[SCAN+rVV10] monoclinic Cs2AcLaSe4 (P2/m, No. 10): heat of formation = -2.1 eV/atom
[r²SCAN+D3(BJ)] orthorhombic AsH (Ama2, No. 40): min. optical phonon freq. at Γ (imag. as negative) = 50.55 1/cm
[r²SCAN] rhombohedral MgTe (R3m, No. 160), under 1.5 GPa pressure: min. optical phonon freq. at Γ (imag. as negative) = 34.84 1/cm, average κL at 300 K = 10.39 W/mK, basal-plane (⊥ c) lattice thermal conductivity at T = 300 K = 10.40 W/mK, κph ∥ c at 300 K = 10.38 W/mK, orientation-averaged phonon thermal conductivity at 300 K for isotopically pure material = 10.80 W/mK
[SevenNet-l3i5 (machine-learned potential)] monoclinic BaHfSbP (Cm, No. 8): B0 = 55 GPa
[SevenNet-l3i5+D3(BJ) (machine-learned potential)] TlCl2Br (Cm), at 4.5 GPa: V/N = 25 Å^3/atom
[HSE06] cubic Pd2AgSn (Fm-3m, No. 225): DOS near EF (about ±0.2 eV) = 0.303 states/eV per atom, mean Fermi speed = 11.90 10⁵ m/s
[r²SCAN] tetragonal Au2AgZn (P4/mmm, No. 123), under 16 GPa pressure (remark: doubtful): a = 2.880 Å, lattice parameter c = 7.238 Å, longest Au bond length in the first coordination shell = 2.880 Å
[r²SCAN] Cs2KCuF6 double perovskite (remark: without LO-TO splitting): highest optical phonon frequency at Γ = 491 1/cm
[LDA] Cl (P21/c), at 3 GPa (remark: without LO-TO splitting): highest optical phonon frequency at Γ = 427 1/cm; vs experiment: Cl (Cmce) at ambient pressure: highest zone-centre phonon = 539 cm⁻¹ (Raman spectroscopy)
[r²SCAN] trigonal Mg4CdZnO6 (P-3m1, No. 164), ε_[0001] = -2.4%, uniaxial: V/N = 10 Å^3/atom
[LDA] rhombohedral MnHfF6 (R-3, No. 148): maximum spin magnetic moment on a single atom = 4.553 μ_B
[HSE06] Pb4SSe2Te (P2/m): theoretical direct gap Eg,dir = 0.625 eV
[PBEsol] tetragonal Mg2SSe (P-4m2, No. 115), +0.5% (100) biaxial strain (remark: without LO-TO splitting): highest optical phonon frequency at Γ = 325 1/cm
[PBEsol] tetragonal RbAlSiO4 (I-4, No. 82) (remark: doubtful: the cell is unstable against strain in DFT): c11 = 128.7 GPa, c12 = 4.14 GPa, c13 = 40.27 GPa, c33 = 97.60 GPa, c44 = -55.21 GPa
[PBEsol] orthorhombic Na4Br2IClF4 (Amm2, No. 38) (remark: without LO-TO splitting): highest optical phonon frequency at Γ = 395 1/cm
[PBEsol+DMFT] cubic LiZrRuAs (F-43m, No. 216): theoretical band gap = 0.6 eV
[TPSSh] monoclinic Ag2NaInBr4 (P2/m, No. 10): theoretical band gap = 2.2 eV
[PET-OMAD-S (machine-learned potential)] orthorhombic CdTe (Cmc2_1, No. 36): V/N = 34 Å^3/atom; vs experiment: CdTe (F-43m): volume = 34.01 Å³/atom (diffraction)
[r²SCAN] rhombohedral BaSrLaRuO6 (R3, No. 146), ε_[11-20] = -1.5%, uniaxial (remark: not the ground state): maximum spin magnetic moment on a single atom = 1.818 μ_B, energy relative to the unstrained structure = 0.230 meV/atom, uniaxial stress σ (positive in tension) = 0.091 GPa
[r²SCAN] orthorhombic InGa5PAs5 (Pmm2, No. 25): heat of formation = -0.4 eV/atom
[optB88-vdW] orthorhombic Ru7Rh (Cmm2, No. 35): DOS near EF (about ±0.2 eV) = 0.836 states/eV per atom
[HSE06] orthorhombic In3Al2P3As2 (Imm2, No. 44), +2% (001) biaxial strain: theoretical band gap = 1.5 eV
[mBEEF] orthorhombic Al3P2As (Imm2, No. 44): harmonic average of the effective mass of holes over crystal directions = 0.378 m_0
[HSE06] tetragonal Sr2Ga3Al5 (P-4m2, No. 115): DOS near EF (about ±0.2 eV) = 0.189 states/eV per atom